Simulation summary

ordered CdI₁.₅Cl₀.₅ (space group R3̄m) / vdW-DF-cx / min. optical phonon freq. at Γ (imag. as negative): 42.62 1/cm
YSc₂N₃ (space group Cmcm), under uniaxial strain of -2.25% in the [010] direction / DFT (r2SCAN) / V/N: 14.6 Å³ per atom
ordered Sn₀.₅Ge₀.₂₅Si₀.₂₅O₂ (space group C2), (100) in-plane biaxial strain of +1.5%, no out-of-plane cell relaxation / SevenNet-0 (machine-learned potential) / strain energy per atom: 0.607 meV per atom / half-trace of the in-plane stress tensor (compression negative): 0.361 GPa
Nb₂AuCuSi₄ (space group P4̄m2), using the Zr₂AuCuSi₄ cell parameters / DFT (PBEsol) / electronic density of states near the Fermi level (within about 0.2 eV): 0.226 states/eV per atom
MgLa₆Al (space group P4/mmm) / r2SCAN+D3(BJ)-ATM / V/N: 31.7 Å³ per atom
ordered Sc₀.₃₇₅In₀.₂₅Al₀.₃₇₅N (space group Cm), (010) biaxial strain, ε = +1.5% / PET-OMat-S (machine-learned potential) / strain energy per atom: 4.307 meV per atom / half-trace of the in-plane stress tensor (compression negative): 4.016 GPa
delta-niobium mononitride / DFT (PBE) (remark: doubtful) / Fermi-level density of states: 0.521 states/eV per atom / mean magnitude of the group velocity on the Fermi surface: 7.693 10⁵ m/s
PdPtNi2O4 (space group C2/m), +2.4% biaxial strain in the (100) plane, other dimensions held / DFT-LDA (remark: doubtful) / strain energy per atom: 15.40 meV per atom
HfSi2O6 (space group C2), -0.8% biaxial strain in the (001) plane / DFT (PBE) / hole conductivity effective mass (directional harmonic mean): 3.613 m_0 / strain energy per atom: 0.671 meV per atom / half-trace of the in-plane stress tensor (compression negative): -0.555 GPa
Li2Fe3TeO8 (space group P63mc), +2.25% biaxial strain in the (0001) plane / DFT (PBE) / V/N: 11.2 Å³ per atom
ordered Sn₀.₅Si₀.₅Ge₂Pb (space group Amm2), (010) biaxial strain, ε = -1.5% / SevenNet-l3i5 (machine-learned potential) / V/N: 28.7 Å³ per atom
ordered K₀.₅Na₀.₅Fe₂As₂ (space group Cmmm), ferromagnetic order / DFT (PBEsol) / net spin moment: 0.30 Bohr magnetons per atom
PbO, sheet, +0.5% biaxial strain in its plane / DFT (PBEsol) (remark: without LO-TO splitting) / highest Γ-point phonon frequency: 475 1/cm
Cu2V2O7 (space group C2/m) / DFT (PBE) / computed band gap: 0.59 eV; vs measured: Cu2V2O7 (phase not stated): band gap = 2.2 eV (sonication-assisted sol-gel sample)
GeSi₂ (space group P3m1), under uniaxial strain of -3% in the [0001] direction / DFT (PBEsol) / min. optical phonon freq. at Γ (imag. as negative): 65.93 1/cm
ordered TaW₀.₅Mo₀.₅C₂ (space group Amm2), (010) biaxial strain, ε = +1.5% / DFT (PBEsol) / V/N: 11.0 Å³ per atom
TiTaMoAl9 (space group Fmm2) / DFT (PBEsol) / V/N: 15.3 Å³ per atom
Ti₃Nb₂Ru₅ (space group P2/m), under uniaxial strain of +1.6% in the [100] direction / DFT (r2SCAN) / lattice parameter a: 7.044 Å / cell parameter along the b axis: 3.087 Å / cell length c: 6.928 Å / density: 9.201 g/cm3 / average nearest-neighbor distance: 2.663 Å / shortest Ti nearest-neighbour distance: 2.639 Å
Ga2PAs (space group Pm), +1.2% biaxial strain in the (010) plane / GLLB-SC / hole conductivity effective mass (directional harmonic mean): 0.193 m_0
TaGeSi (space group Fdd2) / DFT (r2SCAN) / electronic density of states near the Fermi level (within about 0.2 eV): 0.250 states/eV per atom
KSrI3 (space group P4/mbm) / DFT (PBE) / formation enthalpy: -1.70 eV atom⁻¹
In₃Cu₅O₄ (space group C2/m) / DFT (PBEsol) (remark: doubtful: it includes the strain energy of another functional's geometry) / formation enthalpy: -0.37 eV atom⁻¹
InBN2 (space group P3m1) / MACE-MPA-0 (machine-learned potential) / single-crystal elastic constant C11: 74.66 GPa / single-crystal elastic constant C12: 313.8 GPa / single-crystal elastic constant C13: 94.05 GPa / single-crystal elastic constant C33: 472.8 GPa / single-crystal elastic constant C44: 71.82 GPa
CaBaTi2O6 (space group P4/mmm), on the lattice of CaPbTi2O6 / DFT-LDA / computed direct gap Eg,dir: 1.994 eV
indium sulphide (space group R3̄c) / DFT-LDA / V/N: 21.5 Å³ per atom; vs measured: volume = 21.83 Å³/atom (diffraction)
KAgPdBr₄ (space group Pmmm) / PET-OMAD-S (machine-learned potential) / V/N: 28.6 Å³ per atom
Ta₄VN₅ (space group P6̄m2) / DFT (PBEsol) / electronic density of states near the Fermi level (within about 0.2 eV): 0.059 states/eV per atom
Fe₂PCl (space group P4̄m2) / PET-OMat-S (machine-learned potential) / V/N: 15.2 Å³ per atom
V₂WC₃ (space group P6̄2c) / LAK / V/N: 9.9 Å³ per atom
ZrRu₃C (space group Pm3̄m), shear strain of +4.5% between the [001] and [110] directions / LDA+SOC / electronic density of states near the Fermi level (within about 0.2 eV): 0.323 states/eV per atom
TaVSi4 (space group C222) / DFT (r2SCAN) / computed band gap: 0.00 eV
ordered In₀.₂Al₀.₈P (space group R3m), under uniaxial strain of -1% in the [0001] direction / DFT (PBEsol) / V/N: 21.6 Å³ per atom